Benchmark for Ag3In(IO3)6 (P-1)

### Volume
| source | value | notes |
|---|---|---|
| DFT-r2SCAN | 15.66 Å³/atom | calculated |
| measured | 15.72 Å³/atom | 296 K, diffraction |